| Formula | Symmetry | System | Functional | Remark | Result | measured |
|---|---|---|---|---|---|---|
| AlB7P8 | P-6m2 | - | PBE+D3(BJ) | - | density ρ 2.169 g/cm^3; average nearest-neighbor distance ⟨d$_{NN}$⟩ 1.916 Å; a 3.319 Å; lattice parameter c 28.12 Å; ⟨d$_{NN}$⟩ (P site, 3-fold coordination) 1.916 Å | - |
| Ta2WPtSi4 | Pm | - | DFT (PBE) | - | density ρ 11.67 g/cm^3; average nearest-neighbor distance ⟨d$_{NN}$⟩ 2.503 Å; a 4.746 Å; length of lattice vector b 4.182 Å; lattice parameter c 6.196 Å; interaxial angle β in the conventional cell 99.19 degrees | - |
| Y2ScAlN4 | R3m | R3m order with 10% unlike pairs | DFT (PBEsol) | - | density ρ 5.276 g/cm^3; average nearest-neighbor distance ⟨d$_{NN}$⟩ 2.274 Å; a 3.244 Å; lattice parameter c 63.34 Å | - |
| PrTiO2S | P4/mmm | - | DFT (PBE) | not the ground state | density ρ 5.540 g/cm^3; average nearest-neighbor distance ⟨d$_{NN}$⟩ 2.233 Å; a 3.970 Å; lattice parameter c 4.809 Å; ⟨d$_{NN}$⟩ (Pr site, 12-fold coordination) 3.014 Å | - |
| rhombohedral MoReTe$_{4}$ | R3m | - | rev-vdW-DF2 | - | density ρ 8.527 g/cm^3; average nearest-neighbor distance ⟨d$_{NN}$⟩ 2.718 Å; a 3.613 Å; lattice parameter c 40.95 Å; ⟨d$_{NN}$⟩ (Te site, 3-fold coordination) 2.718 Å | - |
| tetragonal LaGaGe | I4$_{1}$md | - | DFT (r2SCAN) | - | density ρ 6.646 g/cm^3; average nearest-neighbor distance ⟨d$_{NN}$⟩ 2.707 Å; a 4.403 Å; lattice parameter c 14.50 Å; ⟨d$_{NN}$⟩ (Ga site, 3-fold coordination) 2.480 Å | a = 4.354, c = 14.581 Å (LaPtSi-type tetragonal, 300 K, powder XRD) |
| monoclinic Al$_{2}$PAs | Cm | - | DFT (PBEsol) | - | density ρ 3.066 g/cm^3; average nearest-neighbor distance ⟨d$_{NN}$⟩ 2.392 Å; a 13.07 Å; length of lattice vector b 3.944 Å; lattice parameter c 6.825 Å; interaxial angle β in the conventional cell 100.1 degrees | - |
| CsKS | F-43m | - | DFT (PBEsol) | - | density ρ 2.920 g/cm^3; average nearest-neighbor distance ⟨d$_{NN}$⟩ 3.353 Å; a 7.742 Å; ⟨d$_{NN}$⟩ (S site, 8-fold coordination) 3.353 Å | - |
| orthorhombic Hg$_{3}$SeTe$_{2}$ | C222$_{1}$ | - | DFT (r2SCAN) | - | density ρ 7.731 g/cm^3; average nearest-neighbor distance ⟨d$_{NN}$⟩ 2.738 Å; a 6.448 Å; length of lattice vector b 19.29 Å; lattice parameter c 6.465 Å | - |
| trigonal BaGaSnH | P3m1 | - | DFT (PBE) | - | density ρ 5.505 g/cm^3; average nearest-neighbor distance ⟨d$_{NN}$⟩ 2.235 Å; a 4.598 Å; lattice parameter c 5.385 Å; ⟨d$_{NN}$⟩ (Ba site, 3-fold coordination) 2.696 Å | - |
| CsCl-type CoFe | - | uniaxial strain ε = +0.8% along [001] | DFT (PBE) | - | density ρ 8.211 g/cm^3; average nearest-neighbor distance ⟨d$_{NN}$⟩ 2.470 Å; minimum distance from Fe to its nearest neighbors 2.470 Å; maximum first-shell Fe–neighbour separation r$_{max}$ 2.470 Å; strain averaged over the two transverse directions -0.276 % | unstrained CoFe (wairauite, Pm-3m): density = 8.23 g/cm³ (calculated from X-ray cell) |
| tetragonal Pb$_{2}$BiTaO$_{6}$ | P4/mmm | - | DFT (r2SCAN) | - | density ρ 9.798 g/cm^3; average nearest-neighbor distance ⟨d$_{NN}$⟩ 2.229 Å; a 4.236 Å; lattice parameter c 8.504 Å; ⟨d$_{NN}$⟩ (Pb site, 12-fold coordination) 3.003 Å | - |